DFT results

PBEsol run on monoclinic InAlPAs (space group Cm), neutral Al vacancy (next to 1 As and 3 P), calculated in a cell of 36 atoms finished: calculated widest gap near the Fermi level = 0.902 eV, calculated gap between filled and empty levels = 0.000 eV
evGW@r2SCAN run on AgAlGeSe4 (space group I-4) finished: calculated widest gap near the Fermi level = 2.797 eV, calculated gap between filled and empty levels = 2.797 eV [expt.: AgAlGeSe4 (phase not stated): band gap = 2.02 eV]
HISS run on orthorhombic Ag2HgSnS2Se2 (space group Fmm2), Si-on-Sn substitution, substituted fraction x = 1/4 finished: calculated widest gap near the Fermi level = 1.245 eV, calculated gap between filled and empty levels = 1.245 eV
SCAN0 run on monoclinic SnSi15 (space group Cm), neutral Sn-on-Si antisite (site 4 of 15), calculated in a cell of 48 atoms finished: calculated widest gap near the Fermi level = 1.185 eV, calculated gap between filled and empty levels = 1.185 eV
HSE06 run on tetragonal CuIn2PSe2 (space group I-4m2) finished: calculated widest gap near the Fermi level = 0.811 eV, calculated gap between filled and empty levels = 0.811 eV
optPBE-vdW run on orthorhombic K2Ag2TiSe4 (space group C222) finished: calculated widest gap near the Fermi level = 1.403 eV, calculated gap between filled and empty levels = 1.403 eV
r2SCAN+rVV10 run on orthorhombic CaTiO3, Pb-on-Ti substitution, substituted fraction x = 1/8 finished: calculated widest gap near the Fermi level = 2.922 eV, calculated gap between filled and empty levels = 2.922 eV [expt.: undoped CaTiO3 (Pnma): band gap = 3.4 eV (ceramic, approximate)]
LDA run on Al3PAsSb (space group P1), Ge substituting for Al (site 6 of 6), 1 in 24 finished: calculated widest gap near the Fermi level = 0.750 eV, calculated gap between filled and empty levels = 0.000 eV
HSE06 run on rhombohedral Sc2VAlO6 (space group R3), N-on-O substitution (site 2 of 2), 16.7% N doping finished: calculated widest gap near the Fermi level = 3.301 eV, calculated gap between filled and empty levels = 3.301 eV, net spin moment of the cell = 1 μB, largest spin moment on one atom = 0.820 μB
PBEsol run on Zn2SiO4 phase II, In-on-Si substitution, substituted fraction x = 1/4 finished: calculated widest gap near the Fermi level = 2.091 eV, calculated gap between filled and empty levels = 0.000 eV [expt.: undoped Zn2SiO4 (willemite, R-3): band gap = 5.4 eV]
B1WC run on tetragonal Mg3CdTe4 (space group P-4m2), Sb-on-Te substitution (next to 2 Cd and 2 Mg), substituted fraction x = 1/16 (remark: doubtful) finished: calculated widest gap near the Fermi level = 1.372 eV, net spin moment of the cell = 1 μB, largest spin moment on one atom = 0.357 μB [expt.: Mg3CdTe4 (alloy, F-43m): band gap = 2.8 eV (film)]
PBEsol+D3 run on orthorhombic Cu2ZnSiSe4 (space group Pmn2_1) finished: calculated widest gap near the Fermi level = 0.415 eV, calculated gap between filled and empty levels = 0.415 eV [expt.: band gap = 2.2 eV (orthorhombic, wurtzite-derived)]
HSE06 run on trigonal Sn3Ge3Se5Te (space group P3m1) finished: calculated widest gap near the Fermi level = 0.278 eV, calculated gap between filled and empty levels = 0.278 eV
HSE06 run on orthorhombic TlIn4I5 (space group Immm) finished: calculated widest gap near the Fermi level = 1.855 eV, calculated gap between filled and empty levels = 1.855 eV
HSE06@PBE run on rhombohedral Zn2Ga3AlO8 (space group R-3m), neutral O vacancy (next to 1 Al, 2 Ga and 1 Zn), calculated in a cell of 28 atoms finished: calculated widest gap near the Fermi level = 2.503 eV, calculated gap between filled and empty levels = 2.503 eV
HSE06 run on tetragonal BaCe2ZnS5 (space group I4/mcm) (remark: doubtful) finished: calculated widest gap near the Fermi level = 1.615 eV